DFT results

Calculations on AlCdGaS4 [P2] (uniaxially strained by +2% along [100]) with HSE06@PBE (remark: doubtful: the step to a band edge, which was taken from another method's bands, may not hold here) yield a calculated band gap of 3.35 eV.
With DFT (PBE), we obtain for CrKLaO4 [Cmmm] (NSP calculation) a calculated band gap of 0.00 eV.
With HSE06 hybrid DFT, we obtain for a sheet of GeSSe (on the lattice of SnSSe) a calculated band gap of 0.93 eV.
Calculations on cubic CTi2 ((110) biaxial strain, ε = -1.6%) with PW91 yield a calculated band gap of 0.00 eV.
Calculations on CdSe2Zn [P3m1] ((0001) biaxial strain, ε = +2.4%) with r2SCAN meta-GGA yield a calculated band gap of 1.17 eV. When unstrained CdSe2Zn (alloy, F-43m) is measured, the band gap is 2.1 eV (experimental value quoted from Adachi's 2009 compilation).
With PW91, we obtain for AlGaO6Sc2 [P-6m2] ((0001) biaxial strain, ε = -3.6%) a calculated band gap of 3.16 eV.
With r2SCAN+D3(BJ), we obtain for S7SeSn4 [P3m1] (uniaxially strained by +3% along [0001]) a calculated band gap of 0.82 eV.
With DFT (PBEsol), we obtain for FeNi5 [P-3m1] a calculated band gap of 0.00 eV.
Calculations on N5Nb4Ta [Amm2] ((001) biaxial strain, ε = +1.6%) with DFT-LDA yield a calculated band gap of 0.00 eV.
With rSCAN, we obtain for cubic ClCsO4 ((111) biaxial strain, ε = +2.4%) a calculated band gap of 6.00 eV.
With DFT (PBEsol), we obtain for AlInMn6 [Pm-3] a calculated band gap of 0.00 eV.
Calculations on Hf5N8Zr3 [Cm] with DFT (PBEsol) yield a calculated band gap of 0.00 eV.
With GW (G0W0 from PBE), we obtain for GaAl3O6 [R3] a calculated band gap of 7.36 eV. Experimentally, GaAl3O6 (alloy, R-3c) has a band gap of 7.88 eV (film, XPS energy-loss onset).
Calculations on Cd2MgS3 [I-4m2] with HSE06@PBE yield a calculated band gap of 2.57 eV.
With r2SCAN+rVV10, we obtain for B2 AlRu [Pm-3m] a calculated band gap of 0.00 eV. When AlRu (Pm-3m) is measured, the band gap is 0 eV (metallic, no gap).
With HSE06 hybrid DFT, we obtain for AlN [P6_3/mmc] a calculated band gap of 3.00 eV. Experimentally, AlN (wurtzite, P63mc) has a band gap of 6.28 eV (300 K).
With HSE06@PBE, we obtain for AlGaN2 [P3m1] a calculated band gap of 4.06 eV.
Calculations on β-tridymite O2Si [P6_3/mmc] (uniaxially strained by -3% along [1-100]) with GLLB-SC yield a calculated band gap of 9.97 eV. Measurements on unstrained O2Si (quartz, P3121) find a band gap of 9.0 eV (approximate).
Calculations on AlGa7P8 [P-4m2] with PBE+D3 yield a calculated band gap of 1.56 eV.
Calculations on ScInN2 [R-3m] (+2% biaxial strain in the (0001) plane) with GW (G0W0 from PBE) yield a calculated band gap of 2.67 eV.
Calculations on Al3GaP4 [P-43m] (-0.8% biaxial strain in the (111) plane) with HSE06@PBE yield a calculated band gap of 2.27 eV.
Calculations on MgZnO2 [P3m1] (-1.6% uniaxial strain along [0001]) with HSE06@PBE yield a calculated band gap of 3.50 eV. In experiments on MgZnO2 (alloy, P63mc), the band gap is 4.5 eV (film).
Calculations on GeS2Zn [P4/nmm] (external pressure of 2 GPa) with DFT-LDA yield a calculated band gap of 0.00 eV.
With HSE06 hybrid DFT, we obtain for a sheet of ZrTi3S8 a calculated band gap of 0.98 eV.
With DFT (PBE), we obtain for Cu2SnO3 [Cc] a calculated band gap of 0.22 eV.
With HSE06@PBE, we obtain for Ge2N4Si [P2_1/m] (+1.5% (001) biaxial strain, out-of-plane dimension fixed) a calculated band gap of 4.07 eV.
With HSE06@PBE, we obtain for BiLaO3 [R3c] ([0001] axis strained by +2%, remaining dimensions unchanged) a calculated band gap of 4.27 eV.
Calculations on Cd4SSe2Te [Pmm2] ([010] axis strained by +2%, remaining dimensions unchanged) with optB88-vdW yield a calculated band gap of 0.30 eV.
Calculations on γ-BrCu (uniaxially strained by +0.8% along [110]) with BLYP yield a calculated band gap of 0.75 eV. In the lab, unstrained BrCu (F-43m) shows a band gap of 3.08 eV (direct).
With optB88-vdW, we obtain for HfNbO8Ti2 [Pmmm] ((001) biaxial strain, ε = -1.2%) a calculated band gap of 0.00 eV.
Calculations on CsRbBi2F8 [P2/m] (+0.5% biaxial strain in the (010) plane) with DFT-LDA yield a calculated band gap of 4.44 eV.
With r2SCAN meta-GGA, we obtain for CSn [Cm] a calculated band gap of 0.00 eV.